1. AgSbSe2 (R-3m), (01-12) surface: r2SCAN meta-GGA surface energy σ 0.24 J/m^2
2. Zr3ScC3O (Amm2): r2SCAN meta-GGA density 6.06 g cm⁻³, formation energy with respect to competing phases 44 meV per atom, energy of cohesion 7.39 eV/atom, N(EF) 0.21 per eV per atom
3. GaZnAgSe3 (C2221), (2 0 1) facet: r2SCAN+rVV10 surface energy σ 0.53 J/m^2
4. ordered Cd0.5Zn0.5Se (P-4m2), (1 1 2) facet: the study of adsorption in HSE06 (starting from r2SCAN+rVV10's structures) HSE06 adsorption energy of CO -0.18 eV
5. Y2Co3Ru3B4 (P2/m): r2SCAN meta-GGA formation energy per atom -0.46 eV/atom
6. Bi10Ca2O17 (P1), interstitial Cl (Cl_i): r2SCAN+rVV10, against HSE06's band edges depth of the donor charge transition level from the CBM 2.24 eV, acceptor ionisation energy (EA − EV) 1.23 eV, depth of the defect's deepest level from the nearer band edge 1.23 eV
7. InPt7Ca2P3 (I-4m2): r2SCAN meta-GGA density 12.31 g cm⁻³, formation energy with respect to competing phases -34 meV per atom, energy of cohesion 5.30 eV/atom, N(EF) 0.31 per eV per atom
8. Zn3Te2Se (Cc): an optimally tuned hybrid with spin-orbit coupling theoretical VBM–CBM gap 2.41 eV
9. La2ZnO4 (Cmce): HSEsol magnetization M 0.00 μB/atom
10. MnCaBa4Si8B4O28 (Fmm2): PBE0 (remark: the magnetic order is undecided) magnetization M 0.11 μB/atom
11. MoNbB (Cmcm): r2SCAN meta-GGA elongation of the equilibrium crystal habit 1, flatness of the minimum-surface-energy crystal shape 1, percentage of total facet area from the dominant form in the equilibrium morphology 30 %, Wulff-averaged surface energy 3.202 J/m^2, formation energy E_f of 5 nm NPs -0.235 eV/atom, particle sphericity from the Wulff construction 0.96
12. TaWTe4 (Pmn21): r2SCAN+D4 energy cost of exfoliation per unit area (ΔE_exf) 20.0 meV Å⁻², IP of the freestanding monolayer 4.913 eV, net magnetic moment per unit area of a freestanding monolayer 0 μB per nm², theoretical Eg(monolayer) − Eg(bulk) 0.00 eV, vacuum level difference across the freestanding monolayer 0.01 eV
13. Hf2Nb3Si4 (P21/c): r2SCAN meta-GGA bulk modulus B0 184 GPa
14. Ca7TiRu16O48 (P31m): r2SCAN meta-GGA density 5.06 g cm⁻³, formation energy with respect to competing phases 40 meV per atom, energy of cohesion 5.21 eV/atom
15. ZnPd4Si (Pmc21): r2SCAN meta-GGA formation energy per atom -0.58 eV/atom
16. C6Te2F12 (P21/c): r2SCAN+rVV10 single-particle level of the hole polaron measured from the VBM 0.30 eV, self-trapping energy for holes 0.11 eV
17. IrNiMg (Imma), (1 0 1) facet: RPA, on RPBE's structures CO adsorption energy E_ads calculated within the random-phase approximation (RPA) -1.62 eV
18. Sc2GeO5 (C2/c), (100) surface: r2SCAN+rVV10 (remark: about 0.9 eV more on a face of like energy) electron affinity χ from a semilocal functional 1.97 eV, semilocal ionisation potential IP = E_vac − EV 6.90 eV
19. Al2BiNdO6 (R3): HSE06 hybrid DFT density 7.80 g cm⁻³, formation energy with respect to competing phases 46 meV per atom
20. AgHf2N (Cmcm): r2SCAN meta-GGA magnetization M 0.00 μB/atom
21. GaRhTa (P63/mmc), (21-30) facet: r2SCAN meta-GGA WF 5.03 eV
22. Ga2Se3 (P21/m): r2SCAN+D4 shear elastic modulus 8 GPa, elastic modulus (E) 22 GPa [experiment: Ga2Se3 (F-43m): Young's modulus = 60.5 GPa (Berkovich nanoindentation)]
23. Ca4AgIn12 (Im-3m): r2SCAN meta-GGA bulk modulus B0 45 GPa
24. V15NbP64 (C2): r2SCAN meta-GGA density 3.54 g cm⁻³, formation energy with respect to competing phases 7 meV per atom, energy of cohesion 4.11 eV/atom